{"formula": "Co3FePd2", "sg": "P2/m", "xc": "PBEsol+DMFT", "largest lasting moment of a d shell in the paramagnet [μB]": 2.351, "largest instantaneous moment of a d shell [μB]": 2.663}
{"formula": "AgAsN2", "sg": "I-42d", "xc": "DFT (PBEsol)", "remark": "doubtful", "static dielectric constant": 13.7}
{"formula": "AsGaIn2P2", "sg": "I-4m2", "xc": "DFT (r2SCAN)", "calculated smallest direct gap [eV]": 0.844}
{"formula": "ordered In0.8Al0.2Sb", "sg": "R3m", "xc": "DFT (PBEsol)", "bulk modulus [GPa]": 44}
{"formula": "Al4BSb5", "sg": "R3m", "xc": "WC", "density of states within about 0.2 eV of the Fermi level [states/eV per atom]": 0.035}
{"formula": "Ag2MgSiTe4", "sg": "I-42m", "xc": "PBE0", "calculated band gap [eV]": 2.00}
{"formula": "AlAs3Ga3P", "sg": "Amm2", "case": "biaxial ε∥ = +0.75%, (001) plane", "xc": "PBEsol+D3(BJ)", "calculated smallest direct gap [eV]": 0.945}
{"formula": "ruthenium aluminide", "sg": "P2/m", "xc": "r²SCAN+SOC", "volume [Å³/atom]": 13.7, "experiment": "RuAl (Pm-3m): volume 13.39 Å³/atom (diffraction)"}